{"formula": "Cd₂PbSnS₄", "sg": "Cmmm", "xc": "HSEsol", "calculated electronic band gap [eV]": 0.00}
{"formula": "cubic CaTiO3", "sg": "Pm-3m", "xc": "revTPSS", "calculated electronic band gap [eV]": 1.97, "lab value": "CaTiO3 (Pnma): band gap = 3.4 eV (single crystal)"}